First-principles data

Calculations on A15 V3Pt (uniaxial [001] strain of +1%) with MEAM (force field) yield a volume of 14 Å³ per atom. As measured, unstrained V3Pt (Pm-3n) has a volume of 13.89 Å³/atom (diffraction).